Simulation summary

When AlNbO4 (space group I41/a) (at 5 GPa) is calculated with DFT (r2SCAN), the computed minimum direct band gap is 3.493 eV.

We ran DFT (PBEsol) on ordered In₀.₇₅Al₀.₂₅N (space group Pm, monoclinic) (uniaxially strained by -2% along [100]) and found that its computed minimum direct band gap is 0.454 eV.

We ran DFT (PBEsol) on lithium bismuthide (space group P6₃/mmc, hexagonal) and found that its computed minimum direct band gap is 0.895 eV.

Experimentally, BaSrTi2O6 (alloy, Pm-3m) has a smallest direct gap of 3.96 eV (film, optical transmittance). When BST50 (space group P4/mmm, tetragonal) (uniaxially strained by +0.5% along [001]) is calculated with PBE0, the computed minimum direct band gap is 4.216 eV.

We ran hybrid DFT (HSE06) on sodium sulphate-V and found that its computed minimum direct band gap is 7.028 eV.

We ran hybrid DFT (HSE06) on aluminum tantalate (space group Cmmm, orthorhombic) and found that its computed minimum direct band gap is 3.365 eV.

When unstrained In0.5Ga0.5P (alloy, F-43m) is measured, the band gap is 1.85 eV (direct). When ordered In₀.₅Ga₀.₅P (space group Cm, monoclinic) ((001) plane strained biaxially by +1%, remaining dimensions unchanged) is calculated with DFT (PBEsol), the computed minimum direct band gap is 0.837 eV.

When W₂SSeTe₂ (space group P3m1, trigonal) (at a pressure of 1 GPa) is calculated with r2SCAN+rVV10, the computed minimum direct band gap is 1.205 eV.

We ran DFT (PBE) on LaScAl2O6 (space group I-42m) (at 1.5 GPa) and found that its computed minimum direct band gap is 3.064 eV.

We ran HSE06@PBE on NaZnHCl₂ (space group Pmmm, orthorhombic) (at a pressure of 15 GPa) and found that its computed minimum direct band gap is 4.926 eV.

Experiment gives NaNbO3 (Pbcm) a smallest direct gap of 4.45 eV (295 K, spectroscopic ellipsometry). When ilmenite-type sodium niobate is calculated with HSE06@PBE, the computed minimum direct band gap is 6.104 eV.

When GaAl6BN8 (space group P-42m) is calculated with DFT (PBE), the computed minimum direct band gap is 3.282 eV.